We ran DFT-PBEsol on UAu2Sn in R-3m (uniaxial strain ∥ [1-100]: +2.25%, transverse dimensions constant) and found that its net magnetization is 0.0 μB per atom.
When nickel germanate in Fd-3m is calculated with LDA+U, the net magnetization is 0.6 μB per atom.
We ran B1WC on CdVF6 in Fm-3m (antiferromagnetic order between adjacent (111) planes) and found that its net magnetization is 0.0 μB per atom.
We ran DFT-r2SCAN on Ba2FeGaO5 in Ima2 and found that its net magnetization is 0.0 μB per atom.
We ran DFT-r2SCAN on Ru4CoNi3 in Imm2 (P = 10 GPa) and found that its net magnetization is 0.2 μB per atom.
When AuMnO2 in R-3m is calculated with SCAN, the net magnetization is 1.0 μB per atom.
We ran vdW-DF-cx on TiCr2NbO8 in C222 (at 1.5 GPa) and found that its net magnetization is 0.4 μB per atom.
When MnCo3 in R-3m is calculated with DFT-PBEsol (remark: doubtful), the net magnetization is 0.0 μB per atom. Experimentally, Co0.75Mn0.25 (alloy, Fm-3m) has a saturation moment per atom of 0.5 μB (magnetisation).
When WCo7 in I4/mmm is calculated with v2-sregTM, the net magnetization is 1.0 μB per atom.
We ran PBEsol+SOC on Fe2AgGa3 in P4/mmm (FM spin arrangement) and found that its net magnetization is 0.1 μB per atom.
When ZrCrAs in Pnma (on the lattice of ZrCrP) is calculated with DFT (LDA), the net magnetization is 0.0 μB per atom.
We ran revTPSS on VZrS2Se2 in P-3m1 (P = 2 GPa) and found that its net magnetization is 0.2 μB per atom.